- hexagonal LiO (space group P63/mmc), -4.5% biaxial strain in the (10-10) plane, other dimensions held: GW (G₀W₀@HSE06) calculated Eg (direct) 7.051 eV; vs experiment: unstrained LiO (P63/mmc): optical gap = 3.0 eV (powder, 295 K, UV/Vis diffuse reflectance)
- Ba2BiTaO6 (space group #25), -1% [010] uniaxial strain: GGA-PBEsol (remark: doubtful) me* 1.13 m_e
- Sc2IrNi2Pt (space group #15): LDA (remark: doubtful: it includes the strain energy of another functional's geometry) energy relative to the ordered C2/m structure 14.11 meV atom⁻¹
- Cu2CdGeSe4 (space group #39): SevenNet-l3i5 (machine-learned potential) average volume per atom 23.9 Å³/atom